First-principles data

monoclinic NbTi₃O₈ [C2/m], +1.5% equibiaxial strain in (001) by DFT (PBE) → V/N 11.2 A^3/atom
tetragonal HfWO₄ [I-4m2] by DFT (r2SCAN) → electronic density of states near the Fermi level (within about 0.2 eV) 0.373 states/eV per atom
AlBNP [P-6m2] by rev-vdW-DF2 → theoretical density 2.199 g/cm³, mean distance to the closest neighbouring atom 2.077 Å, a-axis length 3.597 Å, lattice parameter c 5.579 Å, average of the 3 shortest interatomic distances from the Al site 2.077 Å
ZrTi3O8 [C222], +1.5% biaxial strain in the (010) plane by GFN1-xTB (tight binding) → elastic strain energy 2.982 meV/atom, mean in-plane stress (negative in compression) 2.926 GPa
trigonal ordered Hg₀.₂₅Cd₀.₇₅S₀.₅Se₀.₅ [P3m1] by DFT (PBEsol) → elastic tensor component C33 87.81 GPa, elastic tensor component C44 13.38 GPa, Poisson's ratio (Voigt–Reuss–Hill average) 0.370, longitudinal acoustic velocity (polycrystalline average) 3.615 km/s, polycrystalline transverse sound velocity 1.640 km/s, Debye temperature from elastic constants 184.3 K
trigonal WZrS₄ [P-3m1] by GFN1-xTB (tight binding) (remark: doubtful: it relaxed to a cell whose proportions differ from the given one's by over 8%) → bulk modulus B0 58 GPa
trigonal Ta₃VS₇Se [P3m1] by PBE+D3(BJ) → theoretical density 6.860 g/cm³, mean distance to the closest neighbouring atom 2.449 Å, a-axis length 3.287 Å, lattice parameter c 23.20 Å, average of the 6 shortest interatomic distances from the V site 2.378 Å
tetragonal YSc₂N₃ [I4/mmm] by DFT (PBEsol) (remark: without LO-TO splitting) → ω_max(Γ) 585 1/cm
GeTe, sheet by DFT (PBEsol) (remark: doubtful) → electron effective mass 0.12 m0
orthorhombic NaHg₃O₂ [Pmma] by PBE+D3(BJ) (remark: doubtful) → cell parameter along the b axis 7.424 Å, lattice parameter c 4.760 Å
HfWCN [R3m] by LDA (VWN) → calculated band-gap energy 0.00 eV
orthorhombic InS [Pnnm] by B3LYP (remark: doubtful: the result may owe much to the strain of another method's geometry) → calculated minimum direct band gap 2.914 eV; vs observed: smallest direct gap = 2.58 eV (orthorhombic, single crystal, 10 K, optical absorption)